First-principles data

[PET-OMat-S (machine-learned potential)] HgPbZn8Se6Te4 in C2: cell volume per atom = 28.1 Å^3/atom
[r²SCAN] Pb₃CdS₂Se₂ in R3m, rhombohedral, -2.25% biaxial strain in the (11-20) plane: cell volume per atom = 25.8 Å^3/atom
[r²SCAN] Pd₇Si in Fm3̄m, cubic: cell volume per atom = 14.6 Å^3/atom
[PET-OMat-S (machine-learned potential)] Ge₃Sn₈C in P3m1, trigonal, +3% biaxial strain in the (0001) plane, other dimensions held: E(ε) − E(0) = 15.16 meV/atom, mean in-plane stress σ∥ (positive = tensile) = 2.530 GPa
[PBEsol] WTiSi2C4 in P3m1, P3m1 order with 10% unlike pairs: cell volume per atom = 11.5 Å^3/atom
[SevenNet-l3i5 (machine-learned potential)] ZnAl2SnO6 in R3, R3 order with 23% unlike pairs: cell volume per atom = 10.2 Å^3/atom
[MACE-MPA-0 (machine-learned potential)] Sr₂RuPdZn in Imm2, orthorhombic: Voigt–Reuss–Hill shear modulus = 23.98 GPa, VRH-averaged elastic modulus E = 62.44 GPa, ν (Hill average) = 0.302, polycrystalline longitudinal elastic wave velocity vl = 3.680 km/s, isotropic aggregate VS = 1.961 km/s, Debye temperature from elastic constants = 226.6 K
[SevenNet-l3i5 (machine-learned potential)] 6H-ZnS in P63mc, +1.5% uniaxial strain along [11-20]: cell volume per atom = 20.4 Å^3/atom [experimental value: unstrained ZnS (10-layer polytype, P63mc): volume = 19.76 Å³/atom (diffraction)]
[HSE06] Al₄SnSiTe₂ in I4̄, tetragonal, -1% biaxial strain in the (001) plane: cell volume per atom = 27.9 Å^3/atom
[MACE-MPA-0 (machine-learned potential)] HAlTeO₅ in C2/c, monoclinic: Voigt–Reuss–Hill shear modulus = 43.34 GPa, VRH-averaged elastic modulus E = 106.3 GPa, ν (Hill average) = 0.227, polycrystalline longitudinal elastic wave velocity vl = 5.532 km/s, isotropic aggregate VS = 3.289 km/s, Debye temperature from elastic constants = 470.9 K
[HSE06] NbTa₄Mo in C2/m, monoclinic: minimum optical phonon frequency ω_min at the Γ point (imaginary modes negative) = 110.6 cm^-1
[HSE06] SrCuPb in P63/mmc (remark: doubtful: it relaxed to a cell whose proportions differ from the given one's by over 8%): enthalpy of formation = -0.32 eV atom⁻¹
[TPSS] tin carbide (SnC) in P6₃mc, hexagonal, +1.6% uniaxial strain along [11-20]: hole effective mass mh* harmonically averaged over directions = 0.169 mₑ
[HSE12s] Cs₂MnCl₅Br in I4mm, tetragonal, spins 120° spiral: theoretical band gap = 1.84 eV
[PBEsol] SrPbCl₆ in R3̄, rhombohedral: theoretical band gap = 1.51 eV
[SCAN+rVV10] K₂Ba₂SbBi in P4mm, tetragonal: enthalpy of formation = -0.76 eV atom⁻¹
[r2SCAN+rVV10] PdAu₃Sn₆ in P3m1, trigonal, -0.8% biaxial strain in the (0001) plane (remark: doubtful: the average over energy may be far from the value at the Fermi level itself, and can even change the other way): density of states within about 0.2 eV of the Fermi energy = 0.396 states/eV per atom
[LDA] Ni₂Se in Cmcm, orthorhombic, +1% uniaxial strain along [001]: density of states within about 0.2 eV of the Fermi energy = 1.133 states/eV per atom
[SevenNet-l3i5 (machine-learned potential)] Ag₂MgSnS₄ in Ama2, orthorhombic: minimum optical phonon frequency ω_min at the Γ point (imaginary modes negative) = 23.23 cm^-1
[r²SCAN] In2GaAlSb4 in R3m: enthalpy of formation = -0.22 eV atom⁻¹
[r²SCAN] Y₂ScZn₆Al₆ in Fmmm, orthorhombic, +2.4% uniaxial strain along [001], other dimensions held: average nearest-neighbor distance ⟨dNN⟩ = 2.590 Å, min. Y–1NN distance = 3.081 Å, longest Y bond length in the first coordination shell = 3.428 Å
[mBEEF] barium iron niobate (Ba₂FeNbO₆) in P4/mmm, tetragonal, P4/mmm order with 67% unlike pairs: net magnetic moment μ = 0.50 μ_B/atom
[r²SCAN] LaLuH₂O₂S₂ in Pm, monoclinic: cell volume per atom = 16.5 Å^3/atom
[HSE06+D3] C7H8O2S in P-1: average electron effective mass = 2.71 mₑ